Simulation summary

compound, symmetry, system, functional, calculated band gap [eV], expt.
Cs3AuSe2, R-3c, -, HSE06, 2.9, -
Li5Ir2P, P4/mmm, no spin, r²SCAN, 0.0, -
LaLuF6, Pmn21, -, r²SCAN, 7.0, -
SrCuScS3, Cmcm, -, DD-r2SCANH with spin-orbit coupling, 2.1, "band gap 2.24 eV (powder, diffuse reflectance)"
HgFe2Se4, Pc, -, r2SCAN+rVV10, 0.6, -
CoVMoO7, P-1, -, r2SCAN+U, 2.5, -
Ag2Se, Pnma, -, HSE06, 0.2, Ag2Se (β): band gap 0.07 eV
ZnNi3Mn5F18, P321, -, r2SCAN+U, 3.3, -
Na2PdPtH6, Fm-3m, -, HSE06, 0.0, -
Tl2Hg3Se4, Pnna, -, HSE06, 1.1, Tl2Hg3Se4 (C2/c): optical gap 1.57 eV (at an unstated temperature)
BeSiF6, Imm2, -, r2SCAN0, 11.1, -
RbBiF6, Fm-3m, -, G0W0 with spin-orbit coupling, 8.6, -
PaNTe, Pmmn, -, HSE06, 0.6, -
Pa2ZnAs4, I-42d, -, r²SCAN, 0.3, -
SrYbF4, I41/amd, -, HSE06, 2.1, -
Mn3Fe5As4, P4mm, -, r²SCAN, 0.0, -